MgScB4 [Pmmm] was studied in SevenNet-0 (machine-learned potential), where its ΔH_f equals -0.54 eV per atom. Within MACE-MPA-0 (machine-learned potential), TiNbS3Se [P3m1] (remark: doubtful: it includes the strain energy of another functional's geometry) is found to have a ΔH_f of -1.01 eV per atom. ZrTa2W2Cr [C2/m] was studied in GGA-PBEsol, where its ΔH_f equals 0.15 eV per atom. the Ti-Ni-Bi compound Ti4NiBi2 [I4/mcm] was studied in GGA-PBE, where its ΔH_f equals -0.29 eV per atom. Within GGA-PBE, B2 RuTi [Pm-3m] is found to have a ΔH_f of -0.75 eV per atom. Experiment gives it a formation enthalpy of -154 kJ/mol, or -0.798 eV per atom (by calorimetry). the cadmium hafnium zirconium oxide Cd2HfZrO6 [P4/mmm] was studied in SevenNet-0 (machine-learned potential), where its ΔH_f equals -2.18 eV per atom. Within vdW-DF2, the Ti-Ta-Ru compound TiTa4Ru5 [P4/mmm] is found to have a ΔH_f of -0.41 eV per atom. the gallium vanadium carbide GaVC2 [R3m] was studied in AM05 (remark: doubtful: it includes the strain energy of another functional's geometry), where its ΔH_f equals 0.44 eV per atom. Within DFT-LDA, GePt3S4 [Pmmm] is found to have a ΔH_f of -0.37 eV per atom. the barium copper hafnium oxide BaCuHfO4 [I4mm] was studied in DFT-LDA (remark: doubtful: it includes the strain energy of another functional's geometry), where its ΔH_f equals -2.71 eV per atom. In3B5Sb8 [P3m1] was studied in PET-OMAD-S (machine-learned potential) (remark: doubtful: it includes the strain energy of another functional's geometry), where its ΔH_f equals 0.43 eV per atom. Within DFT-LDA, LaSb3O9 [C222_1] (remark: doubtful: it includes the strain energy of another functional's geometry) is found to have a ΔH_f of -1.78 eV per atom. WMo3O12 [Pm] was studied in r²SCAN (remark: doubtful: it includes the strain energy of another functional's geometry), where its ΔH_f equals -2.12 eV per atom. cubic InN was studied in MS2, where its ΔH_f equals 0.07 eV per atom. As measured, InN (wurtzite, P63mc) has a formation enthalpy of -21 kJ/mol, or -0.109 eV/atom (298 K). Within GGA-PBEsol, the palladium gallium antimonide Pd2GaSb [Pmn2_1] is found to have a ΔH_f of -0.54 eV per atom. Within GGA-PBE, the Li-Y compound Li2Y [Fd-3m] is found to have a ΔH_f of 0.10 eV per atom. Within GGA-PBE, the Mn-Pt-Cu compound MnPtCu [P3m1] (remark: not the ground state) is found to have a ΔH_f of -0.05 eV per atom. HfSiC2 [P6_3mc] was studied in PBE+SOC, where its ΔH_f equals -0.08 eV per atom. Within rVV10, the tin platinum selenide Sn3PtSe8 [P-3m1] is found to have a ΔH_f of -0.31 eV per atom. Hf2V3N5 [R-3m] was studied in optB88-vdW (remark: doubtful: it includes the strain energy of another functional's geometry), where its ΔH_f equals -1.42 eV per atom. Within GGA-PBE, SnC2O6 [C222] is found to have a ΔH_f of -0.82 eV per atom. the Ti-Ta compound TiTa7 [P2/m] was studied in SevenNet-0 (machine-learned potential), where its ΔH_f equals 0.00 eV per atom. Cu2InGaO4 [P-3m1] was studied in MACE-MPA-0+D3(BJ) (machine-learned potential), where its ΔH_f equals -1.33 eV per atom. the hafnium niobium oxide HfNbO4 [P-4m2] was studied in WC (remark: doubtful: it includes the strain energy of another functional's geometry), where its ΔH_f equals -3.16 eV per atom. Within PBE+D3(BJ), BiAsN2F2 [C2/c] is found to have a ΔH_f of -0.57 eV per atom. TiPbO2Se [Pmm2] was studied in GGA-PBE, where its ΔH_f equals -1.70 eV per atom. LaYPt4Sn4 [P4mm] was studied in GGA-PBE, where its ΔH_f equals -0.72 eV per atom. Within PET-OMat-S+D3(BJ) (machine-learned potential), In8P3As5 [Pm] is found to have a ΔH_f of -0.17 eV per atom. rutile HfO2 was studied in LAK (remark: doubtful: it includes the strain energy of another functional's geometry), where its ΔH_f equals -3.94 eV per atom. In the lab, HfO2 (P21/c) shows a formation enthalpy of -1145 kJ/mol (298 K, Barin thermochemical tables). A 2D sheet of La2SSe2 was studied in PET-OMat-S (machine-learned potential), where its ΔH_f equals -1.94 eV per atom. Within WC, NiCu2Ru [P4/mmm] is found to have a ΔH_f of 0.32 eV per atom. Within PET-OMat-S (machine-learned potential), the Co-Hf-V compound Co2HfV2 [I4/mmm] is found to have a ΔH_f of 0.06 eV per atom.